{"compound": "Co2GeMn", "space_group": "Fm-3m", "method": "r2SCAN meta-GGA", "volume [Å³ per atom]": 11.5}
{"compound": "PdSeTa5W3", "space_group": "P4/nmm", "method": "DFT (PBE)", "volume [Å³ per atom]": 17.8}
{"compound": "F3LiMn2O", "space_group": "I4mm", "method": "r²SCAN+U", "volume [Å³ per atom]": 11.3}
{"compound": "AlCs3F6", "space_group": "Fm-3m", "method": "DFT (PBE)", "volume [Å³ per atom]": 20.9, "measured": "volume = 20.26 Å³/atom (diffraction)"}
{"compound": "Br3CsTl2", "space_group": "P-3m1", "method": "r²SCAN+rVV10", "volume [Å³ per atom]": 33.7}
{"compound": "LiNa5O3", "space_group": "Cm", "method": "DFT (PBE)", "volume [Å³ per atom]": 13.8}
{"compound": "LiHo4CoO8", "space_group": "C2/m", "method": "r²SCAN+U", "volume [Å³ per atom]": 11.1}
{"compound": "MgMnTe2", "space_group": "P-3m1", "method": "r²SCAN+rVV10", "volume [Å³ per atom]": 25.3}
{"compound": "Li2SrMgF6", "space_group": "R-3", "method": "HSE06 hybrid DFT", "volume [Å³ per atom]": 12.8}
{"compound": "Cd2SiTe4", "space_group": "I-4", "method": "r2SCAN meta-GGA", "volume [Å³ per atom]": 33.2}
{"compound": "K2CoO3", "space_group": "Cmcm", "method": "HSE06 hybrid DFT", "volume [Å³ per atom]": 18.2}
{"compound": "CdNa2O2", "space_group": "C2/c", "method": "r²SCAN+U", "volume [Å³ per atom]": 14.9}
{"compound": "AlC4Na", "space_group": "P42/nnm", "method": "r2SCAN meta-GGA", "volume [Å³ per atom]": 17.3}
{"compound": "As8S14", "space_group": "P-1", "method": "r²SCAN+D4", "volume [Å³ per atom]": 27.0}
{"compound": "As4S3SeTe", "space_group": "P-1", "method": "r²SCAN+D4", "volume [Å³ per atom]": 27.8}
{"compound": "AcKO6Tc2", "space_group": "P4/mmm", "method": "r²SCAN+rVV10", "volume [Å³ per atom]": 12.6}
{"compound": "Ag2HfK2Te4", "space_group": "C222", "method": "r²SCAN+rVV10", "volume [Å³ per atom]": 33.0}
{"compound": "AuDyGe", "space_group": "P63mc", "method": "r2SCAN meta-GGA", "volume [Å³ per atom]": 20.7, "measured": "volume = 20.46 Å³/atom (diffraction)"}
{"compound": "CdFNaO", "space_group": "P4/nmm", "method": "r2SCAN meta-GGA", "volume [Å³ per atom]": 12.7}
{"compound": "BCsF2O3Zn2", "space_group": "R32", "method": "r2SCAN meta-GGA", "volume [Å³ per atom]": 17.5}
{"compound": "Au2GdMg", "space_group": "P63/mmc", "method": "DFT (PBE)", "volume [Å³ per atom]": 22.0}
{"compound": "EuO3S2", "space_group": "C2/m", "method": "r²SCAN+rVV10", "volume [Å³ per atom]": 16.6}
{"compound": "Li7SiSb", "space_group": "P3m1", "method": "r²SCANh", "volume [Å³ per atom]": 16.1}
{"compound": "antiperovskite Ba3NPb", "method": "DFT (PBE)", "volume [Å³ per atom]": 34.7}